When trigonal BaSi<sub>2</sub> (P-3m1, trigonal) (at 0.5 GPa) is calculated with r2SCAN+D3(BJ), the mean atomic volume is 25.0 Å³/atom. As measured, BaSi2 (P-3m1) at ambient pressure has a volume of 25.20 Å³/atom (diffraction). When BiBr<sub>6</sub>CsIn<sub>2</sub> (R3, rhombohedral) is calculated with hybrid DFT (HSE06), the mean atomic volume is 43.5 Å³/atom. When YCu2Ga3 (P6/mmm) is calculated with PET-MAD-S 1.6 (machine-learned potential), the mean atomic volume is 16.1 Å³/atom. When CGe<sub>2</sub>Si<sub>3</sub> (Imm2, orthorhombic) is calculated with DFT (r2SCAN), the mean atomic volume is 16.9 Å³/atom. When KTaO3 (Pm-3m) (+1.5% biaxial strain in the (110) plane) is calculated with DFT (r2SCAN), the mean atomic volume is 13.0 Å³/atom. Measurements on unstrained KTaO3 (Pm-3m) find a volume of 12.69 Å³/atom (298 K, diffraction). We ran optPBE-vdW on Ir<sub>4</sub>NbV<sub>3</sub> (I4/mmm, tetragonal) and found that its mean atomic volume is 14.6 Å³/atom. We ran HSEsol on Cr<sub>2</sub>MnS<sub>4</sub> (P-1, triclinic) (remark: doubtful) and found that its mean atomic volume is 17.2 Å³/atom. Experimentally, Cr2MnS4 (Fd-3m) has a volume of 18.45 Å³/atom (diffraction). When Mo<sub>3</sub>Nb<sub>5</sub> (P4/mmm, tetragonal) (at 6 GPa) is calculated with mBEEF, the mean atomic volume is 16.2 Å³/atom. When Co2CuAl3 (Cmmm) is calculated with r2SCAN+rVV10, the mean atomic volume is 11.7 Å³/atom. We ran DFT (r2SCAN) on S<sub>3</sub>SeSn<sub>2</sub> (Ima2, orthorhombic) and found that its mean atomic volume is 24.6 Å³/atom. When NSe (C2/c) (at 0.5 GPa) is calculated with rVV10, the mean atomic volume is 18.2 Å³/atom. When K2Li4BiAs (Pmm2) is calculated with DFT-PBEsol, the mean atomic volume is 25.6 Å³/atom. We ran DFT (r2SCAN) on CNVW (P3m1, trigonal) (-0.8% uniaxial strain along [11-20]) and found that its mean atomic volume is 9.5 Å³/atom. When Ni<sub>2</sub>SnTa (Fm-3m, cubic) is calculated with DFT (LDA), the mean atomic volume is 13.9 Å³/atom. When In<sub>3</sub>S<sub>2</sub>Sb (Immm, orthorhombic) (at 0.5 GPa) is calculated with r2SCAN+SOC, the mean atomic volume is 24.3 Å³/atom. We ran revPBE0 on K<sub>4</sub>PdPtS<sub>4</sub> (Cm, monoclinic) and found that its mean atomic volume is 25.9 Å³/atom. We ran hybrid DFT (HSE06) on MoNbTiZn (P4mm, tetragonal) (-2% uniaxial strain along [001]) and found that its mean atomic volume is 15.9 Å³/atom. When Li2BaTiO4 (I-42m) (-0.75% uniaxial strain along [001]) is calculated with DFT (r2SCAN), the mean atomic volume is 13.2 Å³/atom. When MgSe<sub>3</sub>Si (R-3, rhombohedral) is calculated with DFT (r2SCAN), the mean atomic volume is 21.3 Å³/atom. When Cu<sub>2</sub>LaMg (Fm-3m, cubic) is calculated with hybrid DFT (HSE06), the mean atomic volume is 20.9 Å³/atom. We ran hybrid DFT (HSE06) on CGe<sub>6</sub>Si (R3m, rhombohedral) (-0.5% uniaxial strain along [0001]) and found that its mean atomic volume is 19.7 Å³/atom. When GaIn<sub>2</sub>P<sub>3</sub> (P3m1, trigonal) (-2.25% biaxial strain in the (0001) plane) is calculated with DFT-PBEsol, the mean atomic volume is 22.9 Å³/atom. When AsGeSbZn (Cc, monoclinic) is calculated with DFT-PBEsol, the mean atomic volume is 25.1 Å³/atom. We ran DFT (r2SCAN) on Ca<sub>2</sub>MoO<sub>8</sub>Se (I-4, tetragonal) and found that its mean atomic volume is 12.7 Å³/atom.